With r2SCAN+U, we obtain for monoclinic Na2TiF5 (space group P21/c) a cell volume per atom of 13.1 Å^3/atom.

With r2SCAN+rVV10, we obtain for rhombohedral Tl3CaIn3I8 (space group R-3m) a cell volume per atom of 43.5 Å^3/atom.

With r2SCAN meta-GGA, we obtain for rhombohedral Pd6PtGe2 (space group R-3m) a cell volume per atom of 15.4 Å^3/atom.

As measured, Re2O4Cl5 (P1) has a volume of 22.82 Å³/atom (diffraction). Calculations on triclinic Re2O4Cl5 (space group P-1) with r2SCAN+rVV10 yield a cell volume per atom of 21.2 Å^3/atom.

With r2SCAN+rVV10, we obtain for orthorhombic La3CBi (space group Pnma) a cell volume per atom of 28.2 Å^3/atom.

With r2SCAN meta-GGA, we obtain for TlNiUS3 (space group Cmcm) a cell volume per atom of 23.3 Å^3/atom.

With r2SCAN meta-GGA, we obtain for tetragonal CaFeCoGe2 (space group I-4m2) a cell volume per atom of 16.8 Å^3/atom.

With r2SCAN meta-GGA, we obtain for rhombohedral CaLa2Rh9 (space group R-3m) a cell volume per atom of 17.9 Å^3/atom.

When Cs4Mg3F10 (Cmce) is measured, the volume is 17.97 Å³/atom (293 K, diffraction). With r2SCAN meta-GGA, we obtain for Cs4Mg3F10 (space group Cmce) a cell volume per atom of 17.9 Å^3/atom.

With r2SCAN meta-GGA, we obtain for monoclinic LaAu2O4 (space group C2/c) a cell volume per atom of 14.1 Å^3/atom.

With r2SCAN meta-GGA, we obtain for Ba2LuNpO6 (space group Fm-3m) a cell volume per atom of 16.1 Å^3/atom.

With r2SCAN meta-GGA, we obtain for trigonal Ni3CuGa2 (space group P-3m1) a cell volume per atom of 11.5 Å^3/atom.

Calculations on La2RhPd3Sb4 (space group P-4m2) with r2SCAN meta-GGA yield a cell volume per atom of 22.7 Å^3/atom.

With r2SCAN meta-GGA, we obtain for Zr2Pd2Bi (space group P4/mbm) a cell volume per atom of 20.2 Å^3/atom.

Calculations on orthorhombic CaAg2Au (space group Cmcm) with r2SCAN meta-GGA yield a cell volume per atom of 21.5 Å^3/atom.

Calculations on NaCaTiTaO6 (space group Pc) with r2SCAN meta-GGA yield a cell volume per atom of 11.4 Å^3/atom.

As measured, Cs2HgI4 (P21) has a volume of 50.80 Å³/atom (diffraction). With r2SCAN+rVV10, we obtain for monoclinic Cs2HgI4 (space group P21/m) a cell volume per atom of 47.2 Å^3/atom.

With r2SCAN meta-GGA, we obtain for tetragonal MgFeAs (space group P4/nmm) a cell volume per atom of 16.2 Å^3/atom.

With r2SCAN meta-GGA, we obtain for Hf3RhO (space group Cmcm) a cell volume per atom of 16.2 Å^3/atom.

Calculations on HfTi2Si (space group Cmcm) with r2SCAN meta-GGA yield a cell volume per atom of 17.4 Å^3/atom.

With r2SCAN meta-GGA, we obtain for monoclinic CaYRhGe2 (space group C2/m) a cell volume per atom of 21.1 Å^3/atom.

With r2SCAN meta-GGA, we obtain for monoclinic KFeNbSe3 (space group P21/m) a cell volume per atom of 23.5 Å^3/atom.

In the lab, TlAlF4 (P4/mmm) shows a volume of 14.23 Å³/atom (diffraction). Calculations on tetragonal TlAlF4 (space group P4/mmm) with r2SCAN meta-GGA yield a cell volume per atom of 14.0 Å^3/atom.

With r2SCAN meta-GGA, we obtain for monoclinic ordered ScHf0.75Zr0.25 (space group C2/m) a cell volume per atom of 23.4 Å^3/atom.

Calculations on rhombohedral Na2Ag3Zn (space group R-3m) with r2SCAN meta-GGA yield a cell volume per atom of 19.9 Å^3/atom.

Calculations on orthorhombic Mg2Zn4Ga5 (space group Immm) with r2SCAN meta-GGA yield a cell volume per atom of 17.2 Å^3/atom.

With r2SCAN+U, we obtain for Ce2InBr8 (space group C2/m) a cell volume per atom of 34.3 Å^3/atom.

With r2SCAN meta-GGA, we obtain for LaNi2Rh (space group R-3m) a cell volume per atom of 18.2 Å^3/atom.

Calculations on Na2Ga2SeS2 (space group C2/m) with r2SCAN meta-GGA yield a cell volume per atom of 22.3 Å^3/atom.

Calculations on kojonenite (Pd7SnTe2) with r2SCAN meta-GGA yield a cell volume per atom of 18.4 Å^3/atom.

With r2SCAN meta-GGA, we obtain for rhombohedral CaCuGa2 (space group R-3m) a cell volume per atom of 19.9 Å^3/atom.

With r2SCAN meta-GGA, we obtain for tetragonal MgCuIn4 (space group I4/mcm) a cell volume per atom of 22.1 Å^3/atom.